DFT results

DFT-PBEsol gives Ti2MoNbRu4 in P4/mmm (remark: without LO-TO splitting) a maximum zone-center phonon frequency (no LO-TO splitting) of 271 cm^-1.

DFT (r2SCAN) gives Ga5AlNP5 in Cm an average volume per atom of 18.7 Å³/atom.

DFT-PBEsol gives LiAgSe in Cmme an aggregate shear-wave velocity VS of 1.129 km s⁻¹ and a ΘD (elastic) of 137.9 K.

hybrid DFT (HSE06) predicts that BaIn2P2 in R-3m has a computed smallest direct gap of 0.616 eV.

HISS predicts that Ti5Si in R32 has a computed energy gap of 0.00 eV.

DFT (r2SCAN) predicts that KBaSeBr in P4/mmm (in the unit cell of KBaSeCl) has an avg. NN distance rNN of 3.249 angstrom and a mean distance between the bromine site and the 6 closest atoms of 3.255 angstrom.

r2SCAN+SOC gives MoNi in P4/mmm (in the unit cell of MoIr) (remark: doubtful) a net magnetic moment μ of 0.44 μ_B/atom.

DFT (r2SCAN) gives RuAl2 in Fddd (-1.5% uniaxial strain parallel to [010]) (remark: without LO-TO splitting) a maximum zone-center phonon frequency (no LO-TO splitting) of 475 cm^-1.

DFT (LDA) gives PdCo3Si4 in R3 a mean density of states in a window of roughly ±0.2 eV centred on EF of 0.431 states/eV per atom.

DFT-PBEsol predicts that Hf3ZrC2N2 in P4/mmm has a mean density of states in a window of roughly ±0.2 eV centred on EF of 0.218 states/eV per atom.

hybrid DFT (HSE06) gives scheelite-type ZrSiO4 ((001) plane strained biaxially by +0.8%) a computed energy gap of 5.97 eV. Measurements on unstrained ZrSiO4 (I41/amd) find a band gap of 7.1 eV (estimate from synchrotron-excited luminescence spectra).

HISS gives In4AlPSb4 in R3m an average volume per atom of 31.3 Å³/atom.

MACE-MPA-0 (machine-learned potential) gives ScMoSnN in P6_3mc a ΔEf of -0.71 eV per atom.

DFT-PBEsol gives HfSn3Zr4C2 in Fmmm a ΔEf of 0.04 eV per atom.

DFT (r2SCAN) predicts that Si4C3Ge in P-43m (external pressure of 8 GPa) has a lattice parameter along the a axis of 4.591 angstrom, a density of 3.792 g/cm³, an avg. NN distance rNN of 1.964 angstrom, a shortest C nearest-neighbour distance of 1.935 angstrom, a longest C–X distance (X = first-shell neighbor) of 1.935 angstrom and a volumetric strain of -4.351 %.

TM predicts that CO2 in Cc has a ΔEf of -0.84 eV per atom.